Experiment gives NiLaO3 (R-3c) a volume of 11.25 Å³/atom (diffraction).
Q: What does r2SCAN+rVV10 give for NiLaO3 (space group Imma, orthorhombic)?
A: The mean atomic volume is 11.0 A^3/atom.